Calculated properties

We ran r2SCAN+rVV10 on EuCO3 in Pmmn and found that its formation energy is -2.37 eV atom⁻¹.
When HfGeBr6 in P312 is calculated with HSE06+D3, the formation energy is -1.19 eV atom⁻¹.
We ran HSE06 hybrid DFT on tetragonal TiCaO3 and found that its formation energy is -3.26 eV atom⁻¹. Measurements on TiCaO3 (Pnma) find a formation enthalpy of -1660.6 kJ/mol (298 K).
We ran r2SCAN+D4 on S18Cl2 in C2 and found that its formation energy is -0.02 eV atom⁻¹.
We ran r2SCAN+U on Co2Rb5F12 in P4/m and found that its formation energy is -2.60 eV atom⁻¹.
We ran r2SCAN meta-GGA on Os2Li2B in P63/mmc and found that its formation energy is 0.13 eV atom⁻¹.
When BeNi3Mg2 in R-3m is calculated with r2SCAN meta-GGA, the formation energy is -0.22 eV atom⁻¹.
We ran DFT (PBE) on C15 Fe2Ti and found that its formation energy is -0.30 eV atom⁻¹. In the lab, Fe2Ti (P63/mmc) shows a formation enthalpy of -81.6 kJ/mol (298 K, solution calorimetry in liquid Al).
We ran r2SCAN meta-GGA on RuMg3Gd2 in P4/mmm and found that its formation energy is -0.16 eV atom⁻¹.
We ran r2SCAN+U on TiCuLu2O6 in P21/c and found that its formation energy is -3.13 eV atom⁻¹.
We ran r2SCAN meta-GGA on PrMg3Te4 in P3m1 and found that its formation energy is -1.17 eV atom⁻¹.
We ran r2SCAN+U+rVV10 on MnBF6 in P21 and found that its formation energy is -2.83 eV atom⁻¹.
We ran r2SCAN+rVV10 on CsPd2AuSe4 in Cmmm and found that its formation energy is -0.52 eV atom⁻¹.
When Fe3K8S8 in C2 is calculated with r2SCAN meta-GGA, the formation energy is -1.16 eV atom⁻¹.
When CrSeCl in F-43m is calculated with DFT (PBE), the formation energy is -0.82 eV atom⁻¹.
When Na3NbSe4 in Pmn21 is calculated with DFT (PBE), the formation energy is -0.97 eV atom⁻¹.